{"formula": "MoMgN2", "sg": "P-6m2", "xc": "GGA-PBEsol", "calculated E_g [eV]": 0.00}
{"formula": "CuLaSeSO8", "sg": "P3m1", "xc": "GW (G0W0@r2SCAN)", "calculated smallest valence-to-conduction band gap at the same k-point [eV]": 2.387}
{"formula": "C3H6N10O3", "sg": "P1", "case": "at 8 GPa", "xc": "HSE06+D3(BJ)", "calculated E_g [eV]": 2.01}
{"formula": "Sn4AgAu2", "sg": "R-3m", "case": "at 1.5 GPa", "xc": "AM05", "mean density of states in a window of roughly ±0.2 eV centred on E_F [states/eV per atom]": 0.402}
{"formula": "Sn2Pb2SeS3", "sg": "Cmmm", "case": "+1% uniaxial strain along [001]", "xc": "HSE", "calculated E_g [eV]": 0.00}
{"formula": "V5NbC2As2", "sg": "Amm2", "xc": "r²SCAN", "remark": "doubtful", "mean density of states in a window of roughly ±0.2 eV centred on E_F [states/eV per atom]": 0.655}
{"formula": "Ru5Mo2Ti3", "sg": "P4/mmm", "xc": "MACE-MPA-0 (machine-learned potential)", "elastic tensor component C44 [GPa]": 85.32, "Poisson's ratio (Voigt–Reuss–Hill average)": 0.332, "isotropic aggregate V_P [km/s]": 6.326, "speed of sound (shear waves, polycrystal) [km/s]": 3.174, "elastic-constant Debye temperature T_D [K]": 433.0}
{"formula": "Rb2SI4", "sg": "I4/mmm", "case": "on the lattice of Rb2SBr4", "xc": "HSE", "calculated E_g [eV]": 2.00}
{"formula": "Bi4Rh3CoS4", "sg": "R3", "xc": "LC-ωPBE", "calculated smallest valence-to-conduction band gap at the same k-point [eV]": 5.366}
{"formula": "Ni2MgB2", "sg": "I4/mmm", "xc": "HSE12s", "V/N [Å³/atom]": 9.7}
{"formula": "Sn3GeO8", "sg": "Pmmm", "xc": "r²SCAN", "V/N [Å³/atom]": 11.5}
{"formula": "PbCo2Fe", "sg": "Fm-3m", "xc": "GGA-PBEsol", "V/N [Å³/atom]": 13.6}
{"formula": "FeWTa2", "sg": "P4/mmm", "case": "no spin", "xc": "HSE", "remark": "doubtful: it includes the strain energy of another functional's geometry", "ΔE relative to the FM-initialized calculation [meV per Fe atom]": 459.0}
{"formula": "GaAl3Au2Hf2", "sg": "Fmmm", "xc": "GGA-PBEsol", "mean density of states in a window of roughly ±0.2 eV centred on E_F [states/eV per atom]": 0.381}
{"formula": "CuPt3Ge6", "sg": "R-3m", "case": "+2% uniaxial strain along [0001]", "xc": "mBEEF", "calculated E_g [eV]": 0.00}
{"formula": "C16H8N2", "sg": "P-1", "xc": "HSE06+D3", "calculated E_g [eV]": 2.18}
{"formula": "Mo2CrSiN2", "sg": "P4mm", "xc": "HSE", "remark": "doubtful: it includes the strain energy of another functional's geometry", "formation enthalpy [eV/atom]": -0.02}
{"formula": "MgHF", "sg": "Pmn21", "xc": "r²SCAN", "strong-absorption onset (α = 10 μm⁻¹) [eV]": 6.235, "589 nm reflectivity [%]": 5.182, "optical constant n at 589 nm": 1.589, "extinction coefficient at 589 nm": 0.000, "optical constant n at 193 nm": 2.215, "extinction coefficient at 193 nm": 0.300}
{"formula": "InMg5Ag4", "sg": "P4/mmm", "xc": "r²SCAN", "V/N [Å³/atom]": 18.9}
{"formula": "AsS", "sg": "C2/c", "case": "at 1.5 GPa", "xc": "rev-vdW-DF2", "V/N [Å³/atom]": 22.6, "experimental value": "AsS (C2/c) at ambient pressure: volume 25.21 Å³/atom (diffraction)"}
{"formula": "Ga2AlHf", "sg": "P4/mmm", "xc": "MS-PBEl", "mean density of states in a window of roughly ±0.2 eV centred on E_F [states/eV per atom]": 0.413, "average Fermi velocity [10⁵ m/s]": 7.852}
{"formula": "Hf3ZrSi3Ge", "sg": "Pm", "xc": "SG4", "V/N [Å³/atom]": 17.0}
{"formula": "Co4FeCr3", "sg": "P21/m", "xc": "PET-OMat-S (machine-learned potential)", "V/N [Å³/atom]": 10.6}
{"formula": "NiIn2SnO6", "sg": "R3", "xc": "r²SCAN", "net magnetic moment μ [μB/atom]": 0.20}
{"formula": "FeRbF6", "sg": "R-3m", "xc": "HSE", "formation enthalpy [eV/atom]": -2.10}
{"formula": "Cd2CaAsSb", "sg": "P3m1", "xc": "PET-OMat-S (machine-learned potential)", "V/N [Å³/atom]": 27.1}
{"formula": "TiFeIrZn", "sg": "F-43m", "case": "spins parallel", "xc": "HSE", "mean density of states in a window of roughly ±0.4 eV centred on E_F [states/eV per atom]": 0.602, "spin polarisation in the vicinity of the Fermi level [%]": -40.73, "maximum atom-resolved spin moment [Bohr magnetons]": 2.884}
{"formula": "RhHfLiGe", "sg": "F-43m", "xc": "r²SCAN", "B_0 [GPa]": 153}
{"formula": "ZnCu4Hf", "sg": "F-43m", "xc": "r²SCAN", "formation enthalpy [eV/atom]": -0.16}
{"formula": "Mn3MgSeTe3", "sg": "Amm2", "xc": "GAM", "remark": "not the ground state; doubtful: it includes the strain energy of another functional's geometry", "formation enthalpy [eV/atom]": -0.41}
{"formula": "MoGe2", "sg": "P6222", "case": "+1.5% biaxial strain in the (0001) plane, other dimensions held", "xc": "r2SCAN0", "ΔE vs. the undeformed cell [meV atom⁻¹]": 8.744, "mean in-plane stress (negative in compression) [GPa]": 6.127}
{"formula": "Al3Ni2CoRu2", "sg": "R3m", "xc": "PET-OMat-S (machine-learned potential)", "lowest zone-center optical phonon frequency (negative if imaginary) [1/cm]": 118.5}